Néel temperature: theory against experiment

Sr3Fe2O5Cl2 (I4/mmm). Calculations give 550 K with r²SCAN and 552 K with r2SCAN linear response, Monte Carlo. Experiment gives 590 K (by neutron diffraction, on a powder).

NaFeAs (P4/nmm). Calculations give 166 K with r2SCAN linear response, Monte Carlo. In the lab it is 43 K (spin density wave order), 42 K (in an orthorhombic phase that forms below 56 K, by neutron diffraction, on single crystals), 40 K (approximate, spin-density-wave order) and 41 K.

NaVSi2O6 (C2/c). Calculations give 12 K with r2SCAN+U. In the lab it is 19 K.

rock-salt NiO. Calculations give 434 K with r2SCAN linear response, Monte Carlo. Experiment gives 524 K.

MnTeO3 (Pnma). Calculations give 47 K with r2SCAN+U. In the lab it is 61 K (orthorhombic high-pressure form, MnSeO3 type).

brownmillerite Ca2Fe2O5. Calculations give 699 K with r²SCAN. In the lab it is 725 K (brownmillerite, powder), 720 K (orthorhombic) and 730 K (orthorhombic).

Rb2NiF4 (I4/mmm). Calculations give 69 K with r2SCAN+U and 70 K with r2SCAN+U fit to orders, Monte Carlo. Experiment gives 91 K, 90 K and 94.5 K (birefringence).

norbergite-type Fe3BO6. Calculations give 419 K with r2SCAN+U. In the lab it is 508 K.

RbMoO(PO4)Cl (P4/nmm). Calculations give 3.9 K with r2SCAN+U. In the lab it is 7.8 K (by heat capacity, on a single crystal).

α-Gd2S3. Calculations give 11 K with r²SCAN. In the lab it is 9.9 K.

Cu(IO3)2 (P21). Calculations give 8.6 K with r²SCAN. Measurements give 8 K (by magnetic susceptibility, on a powder).

LaFe3(BO3)4 (R32). Calculations give 34 K with r2SCAN+U. In the lab it is 22 K (by magnetisation and heat capacity, on a polycrystal).